Calculated properties

Task: estimate the r2SCAN result for the (001) surface of Ni6IrZn3Ga2 in P1 (remark: on the NiIrZn2 side of (001), C next to Ir, H to Ir and Ni).
Answer: DFT-r2SCAN energy of side-by-side CH₄ dissociation products -0.16 eV

Task: estimate the HSE06 result for AlZnAsTe in P-42₁m.
Answer: computed band-gap energy 2.4 eV

Task: estimate the r2SCAN result for W₉PbAs₂ (tungsten lead arsenide) in P4/mmm.
Answer: total magnetic moment per atom 0.0 μB/atom

Q: What does r2SCAN give for a neutral Sn vacancy in NaSn2I5 in Cmcm (Sn-rich)?
A: The defect formation energy is 1.6 eV.

Q: What does r2SCAN give for LiNi₈Ga₃O₁₆ (lithium nickel gallium oxide) in C2?
A: The atomic volume is 10 Å3/atom.

Q: What does HSE06 give for Al₃Ga₄Zn₃Ge₃N₁₃ in C222₁?
A: The computed min. direct gap is 3.51 eV and the computed fundamental gap including spin–orbit effects is 3.51 eV.

Q: What does r²SCANh give for WNb₇IrTi₇La₈O₄₈ in P1?
A: The computed band-gap energy is 1.9 eV.

Q: What does r2SCAN give for TiZn₂GeO₆ in R3?
A: The atomic volume is 10 Å3/atom.

Q: What does r²SCAN+D3 give for ZrSb3 in P21/m?
A: The mass density is 7.42 g/cc, the energy relative to competing phases is 44 meV atom⁻¹ and the D(EF) is 0.27 per eV per atom.

Q: What does band alignment in G0W0 (on r²SCAN's bands) give for a (0001)-oriented Sr₃As₂O₈ surface in R-3m (remark: about 2.1 eV more on a face of like energy)?
A: The ionisation energy of the most stable surface (G₀W₀) is 6.59 eV and the electron affinity χ of the lowest-energy surface from G_0W_0 is -0.81 eV.

Q: What does r²SCAN+U give for Fe₂O₃ (iron oxide) in Pna2₁?
A: The bulk modulus B0 is 185 GPa.
In the lab, Fe2O3 (epsilon, orthorhombic, Pna21) shows a bulk modulus of 173 GPa (nanostructure, synchrotron powder XRD in diamond anvil cell).

Task: estimate the r2SCAN result for Sr5GdMg6O11N in P-1.
Answer: atomic volume 13 Å3/atom